First-principles data

Task: estimate the PBEsol result for BeMn2Se2Te (No. 156) (remark: not the ground state).
Answer: net magnetization 1.7 Bohr magnetons per atom

Task: estimate the HSE06 result for ordered MgMnS1.5Se0.5 (No. 8) (+3% [001] uniaxial strain, lateral dimensions fixed).
Answer: net magnetization 0.0 Bohr magnetons per atom

Task: estimate the HSE06 result for ZrV2Te4 (Cm).
Answer: net magnetization 0.0 Bohr magnetons per atom

Q: What does HSE06 give for RbCuMnTe2 (No. 119)?
A: The net magnetization is 1.0 Bohr magnetons per atom.

Q: What does PBEsol give for IrAlCoCu (No. 156)?
A: The net magnetization is 0.3 Bohr magnetons per atom.

Task: estimate the r2SCAN result for Ni3In (P63/mmc) (+4.5% biaxial strain in the (0001) plane).
Answer: net magnetization 0.2 Bohr magnetons per atom

Task: estimate the PBEsol+SOC result for MnFeGe (No. 194) (at 9 GPa).
Answer: net magnetization 0.9 Bohr magnetons per atom

Q: What does GAM give for KIn2TiCl6 (No. 146)?
A: The net magnetization is 0.1 Bohr magnetons per atom.

Task: estimate the rev-vdW-DF2 result for Sn2VSe5Te (No. 156).
Answer: net magnetization 0.1 Bohr magnetons per atom

Experiment gives PuSi (Pnma) a saturation moment per atom of 0.165 μB (saturation magnetisation).
Q: What does HSE06 give for PuSi (No. 216) (remark: not the ground state)?
A: The net magnetization is 2.2 Bohr magnetons per atom.

Q: What does LDA give for LaFeAl2O6 (No. 123) (remark: not the ground state)?
A: The net magnetization is 0.5 Bohr magnetons per atom.

Task: estimate the r2SCAN-L result for Rb3NiO2 (No. 136) (+2.25% strain applied along the [110] axis).
Answer: net magnetization 0.2 Bohr magnetons per atom

Q: What does HSE06 give for NpAl3 (Pm-3m)?
A: The net magnetization is 0.0 Bohr magnetons per atom.

Task: estimate the r2SCAN result for Fe2Pt (No. 227) (up-up-down-down spin configuration).
Answer: net magnetization 0.0 Bohr magnetons per atom

Task: estimate the mBEEF result for Co2RhNi2Al5 (P4mm) (remark: doubtful).
Answer: net magnetization 0.2 Bohr magnetons per atom

Task: estimate the r2SCAN+rVV10 result for CrGa (No. 227) (at the lattice parameters of CrAl).
Answer: net magnetization 0.0 Bohr magnetons per atom

Task: estimate the PBEsol+SOC result for WNi7 (No. 225).
Answer: net magnetization 0.1 Bohr magnetons per atom

Task: estimate the PBEsol result for Sr2FePtO6 (No. 148) (at the lattice parameters of Ca2FePtO6).
Answer: net magnetization 0.4 Bohr magnetons per atom

Task: estimate the PBEsol result for Sc4RuCo (No. 123) ((001) biaxial strain, ε_∥ = +1.5%, ε_⊥ = 0).
Answer: net magnetization 0.1 Bohr magnetons per atom

Q: What does PBEsol give for BaIrGeO6 (No. 149) (ε_biax = +2% in the (0001) plane)?
A: The net magnetization is 0.2 Bohr magnetons per atom.

Task: estimate the WC result for Ce2AgAuSn2 (No. 156).
Answer: net magnetization 0.3 Bohr magnetons per atom

Task: estimate the r2SCAN result for Pd8Ni3Pt (P1) (-1.6% uniaxial strain along [100]).
Answer: net magnetization 0.5 Bohr magnetons per atom

Task: estimate the SOGGA result for Mn2FeCo (No. 44).
Answer: net magnetization 1.6 Bohr magnetons per atom

Task: estimate the r2SCAN result for β-MnO2 (P42/mnm) (-0.75% biaxial strain in the (001) plane).
Answer: net magnetization 0.0 Bohr magnetons per atom